DFT results

| compound | symmetry | system | method | remark | result | experiment |
|---|---|---|---|---|---|---|
| ScGeIO6 | No. 149 | - | PBEsol | - | ΔEf -1.39 eV per atom | - |
| GaAlN2 | No. 8 | uniaxial strain ε = +0.75% along [100] | PBEsol | - | frequency of the lowest Γ-point optical mode (negative values denote imaginary frequencies) 151.7 cm-1; mean high-frequency relative permittivity 5.185; polarization-averaged long-wavelength refractive index 2.277 | Al0.5Ga0.5N (alloy, P63mc): electronic permittivity = 4.4 (film, in the basal plane, infrared ellipsometry) |
| CsRb2AsF6 | R3 | on the lattice of CsRb2SbF6 | revTPSS | - | computed bandgap 5.08 eV | - |
| GeCdZn5Se7 | R3m | - | LDA | doubtful: it includes the strain energy of another functional's geometry | ΔEf -0.50 eV per atom | - |